Computed values

We ran r2SCAN on Ta4Nb2W3 (I4/mmm) and found that its formation energy per atom is -0.06 eV per atom. When CaPtAl (Pnma, no. 62) is calculated with r2SCAN, the formation energy per atom is -1.03 eV per atom. When MgNi5As2 (Immm) is calculated with r2SCAN, the formation energy per atom is -0.25 eV per atom. In experiments on AgIn5Te8 (P-42m), the formation enthalpy is -507.1 kJ/mol (powder, 298 K, solid-state EMF at 420-489 K). When AgIn5Te8 (C2, no. 5) is calculated with r2SCAN+rVV10, the formation energy per atom is -0.40 eV per atom. We ran HSE06 on Ca5Si2N6 (C2/c, no. 15) and found that its formation energy per atom is -1.18 eV per atom. We ran HSE06 on Tl2BaCr2O8 (R-3m, no. 166) and found that its formation energy per atom is -1.72 eV per atom. Experimentally, FeAsO4 (P21/c) has a formation enthalpy of -899 kJ/mol (298.15 K, calorimetry). When monoclinic ferric arsenate is calculated with r2SCAN+rVV10, the formation energy per atom is -1.49 eV per atom. We ran r2SCAN on TaBeB (P-6m2, no. 187) and found that its formation energy per atom is -0.72 eV per atom. In experiments on Ca4Ti3O10 (Pbca), the formation enthalpy is -5664.7 kJ/mol (298 K). We ran HSE06 on Ca4Ti3O10 (Pbca, no. 61) and found that its formation energy per atom is -3.24 eV per atom. When Zn2In2Se5 (R3m, no. 160) is calculated with r2SCAN+rVV10, the formation energy per atom is -0.69 eV per atom. When Cu2MgSiSe3S (Pmn21) is calculated with r2SCAN+rVV10, the formation energy per atom is -0.68 eV per atom. When Ba15CdO4F24 (Cm, no. 8) is calculated with r2SCAN, the formation energy per atom is -3.79 eV per atom. When SrMn(SeO3)2 (P21/c) is calculated with r2SCAN+U, the formation energy per atom is -1.80 eV per atom. As measured, PtO2 (phase not stated) has a formation enthalpy of -0.464 eV/atom (298 K). We ran r2SCAN+U+rVV10 on β-PtO2 (Pnnm) (no spin) and found that its formation energy per atom is -0.71 eV per atom. When Ti4RuHg (P4/mmm, no. 123) is calculated with PBEsol, the formation energy per atom is -0.33 eV per atom. When PtInSn (F-43m, no. 216) is calculated with r2SCAN, the formation energy per atom is -0.56 eV per atom.